Within r2SCAN+rVV10, AgBrHgS (space group Pmc2$_{1}$) is found to have a total magnetic moment per atom of 0.00 μB/atom.
Within DFT-PBE, PdSbTi (space group P4/nmm) is found to have a total magnetic moment per atom of 0.00 μB/atom.
Within HSEsol, AuLi$_{2}$Sb (space group C2/c) is found to have a total magnetic moment per atom of 0.00 μB/atom.
Within DFT-r2SCAN, K3PtO2 (space group C2/m) (remark: the magnetic order is undecided) is found to have a total magnetic moment per atom of 0.17 μB/atom.
Within r2SCAN+U, Rb4Mn3F12 (space group I41/amd) is found to have a total magnetic moment per atom of 0.00 μB/atom.
Within r2SCAN+rVV10, Cs2Zn3TeS3 (space group Cm) is found to have a total magnetic moment per atom of 0.00 μB/atom.
orthorhombic perovskite BaHfS$_{3}$ was studied in DFT-PBE, where its total magnetic moment per atom equals 0.00 μB/atom.
BiNaZn (space group P4/nmm) was studied in r2SCAN+rVV10, where its total magnetic moment per atom equals 0.00 μB/atom.
ordered Cs$_{1.5}$Li$_{1.5}$As (space group P-3m1) was studied in DFT-r2SCAN, where its total magnetic moment per atom equals 0.00 μB/atom.
PbS (space group I4$_{1}$/a) was studied in DFT-PBE, where its total magnetic moment per atom equals 0.00 μB/atom.
Cu3Si (space group Pm-3m) was studied in DFT-r2SCAN, where its total magnetic moment per atom equals 0.00 μB/atom.
Al$_{3}$Th$_{2}$Zn (space group P6/mmm) was studied in DFT-r2SCAN, where its total magnetic moment per atom equals 0.00 μB/atom.
Bi$_{2}$ClO$_{4}$Sm (space group P4/mmm) was studied in DFT-PBE (remark: 4f moments left out), where its total magnetic moment per atom equals 0.00 μB/atom.
CuS$_{6}$TaW$_{2}$ (space group P6$_{3}$/mcm) was studied in r2SCAN+rVV10, where its total magnetic moment per atom equals 0.00 μB/atom.
AgF$_{5}$Ni (space group C2/c) was studied in r2SCAN+U, where its total magnetic moment per atom equals 0.00 μB/atom.
Within r2SCAN+D4, IS$_{4}$ (space group P2/c) is found to have a total magnetic moment per atom of 0.00 μB/atom.
Within DFT-r2SCAN, HO$_{6}$ReW (space group Pm) is found to have a total magnetic moment per atom of 0.00 μB/atom.
Within DFT-r2SCAN, B$_{2}$FeMn (space group Amm2) is found to have a total magnetic moment per atom of 1.10 μB/atom. In the lab, B2FeMn (alloy, Pnma) shows a saturation moment per atom of 0.6816 μB (magnetometry).
Within DFT-r2SCAN, O$_{3}$Tc (space group P6/mmm) (remark: the magnetic order is undecided) is found to have a total magnetic moment per atom of 0.12 μB/atom.
Within DFT-r2SCAN, InO$_{7}$P$_{2}$Rb (space group P2$_{1}$/c) is found to have a total magnetic moment per atom of 0.00 μB/atom.
Within r2SCAN+U, CaMnO$_{2}$ (space group P2$_{1}$/m) is found to have a total magnetic moment per atom of 0.00 μB/atom.
Rb3NaO2 (space group Ibam) was studied in DFT-PBE, where its total magnetic moment per atom equals 0.00 μB/atom.
Within DFT-r2SCAN, ScNi4B2 (space group C2/c) is found to have a total magnetic moment per atom of 0.00 μB/atom.
Within DFT-PBE, Mg(OH)2 (space group Pmn21) is found to have a total magnetic moment per atom of 0.00 μB/atom.